Simulation summary

C8H6P2O2Te4 in P-1 (at 1.5 GPa) was studied in r2SCAN+D3(BJ), where its density equals 3.717 g/cm³, its mean distance to the nearest neighbour equals 1.438 Å and its mean distance from the P site to its 3 nearest neighbours equals 1.783 Å.
C5FeS5 in C2/c was studied in HSE12, where its mean electron effective mass equals 2.85 electron masses.
PbTi2SnO6 in Amm2 (-1.5% uniaxial strain along [100], other dimensions held) was studied in DFT-r2SCAN (remark: doubtful), where its hole mass (harmonic mean over directions) equals 0.581 m_e.
MnIrNiAl in No. 47 was studied in MS-B86bl (remark: doubtful: it relaxed to a cell whose proportions differ from the given one's by over 8%), where its volume equals 13 Å³ per atom.
Sr2MnReO6 in Fm-3m (at 8 GPa) was studied in BEEF-vdW (remark: doubtful), where its density of states within about 0.2 eV of the Fermi level equals 0.380 states/eV per atom, its spin polarisation near the Fermi level equals -18.38 % and its largest spin moment on one atom equals 2.978 μB.
Within optB86b-vdW, MnIr2Al3 in P4/mmm is found to have a density of states within about 0.2 eV of the Fermi level of 0.463 states/eV per atom, a spin polarisation near the Fermi level of -73.44 % and a largest spin moment on one atom of 1.569 μB.
Within RPA@r2SCAN, CdSnF$_{6}$ in No. 148 (remark: doubtful: it includes the strain energy of another functional's geometry) is found to have a formation energy of -2.5 eV per atom.
Within WC, Be$_{3}$Zn$_{3}$Se$_{5}$Te in No. 156 is found to have a calculated smallest direct gap of 0.843 eV.
Within DFT-HSE06, CuRhF$_{6}$ in No. 147 (remark: doubtful) is found to have a largest spin moment on one atom of 1.202 μB.
Within BEEF-vdW, AlB$_{4}$N$_{5}$ in No. 44 (remark: doubtful) is found to have a hole mass (harmonic mean over directions) of 0.810 m_e.
NbVF6 in Fm-3m was studied in DFT-PBEsol (remark: not the ground state), where its formation energy equals -2.8 eV per atom.
Within DD-RSH-CAM, C$_{16}$H$_{16}$N$_{2}$S$_{4}$ in No. 2 (at 2 GPa) is found to have a calculated smallest direct gap of 3.984 eV.
CsHgAlF$_{6}$ in No. 149 was studied in DFT-PBEsol, where its calculated band gap equals 3.2 eV.
Within DFT-r2SCAN, VW$_{8}$ in No. 139 is found to have a density of states within about 0.2 eV of the Fermi level of 0.369 states/eV per atom.
Within DFT-HSE06, Li2SnGeS4 in Cm (remark: doubtful: it includes the strain energy of another functional's geometry) is found to have a formation energy of -0.8 eV per atom.
Within HSE06+BSE, CsKH$_{2}$Cl$_{4}$ in No. 97 is found to have a binding energy of the lowest direct exciton of 1.022 eV, an energy of the lowest bright exciton of 5.529 eV and a refractive index at 589 nm with excitons of 1.746.
Bi$_{2}$Se$_{2}$Te in No. 160 (+1% biaxial strain in the (0001) plane) was studied in HSE06+D3, where its lattice constant a equals 4.252 Å, its lattice constant c equals 29.70 Å, its density equals 7.537 g/cm³, its mean distance to the nearest neighbour equals 2.969 Å, its shortest distance from Se to its first shell of neighbours equals 2.871 Å and its longest distance from Se to its first shell of neighbours equals 3.102 Å. Experimentally, unstrained Bi2Se2Te (skippenite, R-3m) has a density of 7.94 g/cm³ (calculated from X-ray cell).
gadolinium ditelluride in No. 129 (-1% uniaxial strain along [001]) was studied in DFT-HSE06 (remark: doubtful), where its density of states within about 0.2 eV of the Fermi level equals 0.150 states/eV per atom.
Ti$_{6}$Fe$_{5}$Al in No. 71 was studied in DFT-PBEsol, where its volume equals 13 Å³ per atom.
Within SevenNet-l3i5 (machine-learned potential), LaAuCuGa$_{2}$ in No. 129 is found to have a volume of 20 Å³ per atom.
Within rev-vdW-DF2, LuBiAl$_{2}$O$_{6}$ in No. 123 is found to have a volume of 10 Å³ per atom.
Within DFT-HSE06, Mn$_{3}$P in No. 82 (+1.6% uniaxial strain along [001]) is found to have a calculated band gap of 0.0 eV. When unstrained Mn3P (I-4) is measured, the band gap is 0 eV (a metal, no gap).
Within DFT-PBEsol, tetragonal SrCuO$_{2}$ (+0.75% uniaxial strain along [001]) is found to have a density of states within about 0.2 eV of the Fermi level of 0.179 states/eV per atom, a mean Fermi velocity of 6.729 10⁵ m/s, an energy relative to the unstrained cell of 0.278 meV/atom and a uniaxial stress, positive in tension of 1.199 GPa.
Within DFT-PBEsol, Ni$_{2}$CoAl$_{4}$ in No. 123 is found to have a net magnetic moment of 0.1 μB per atom.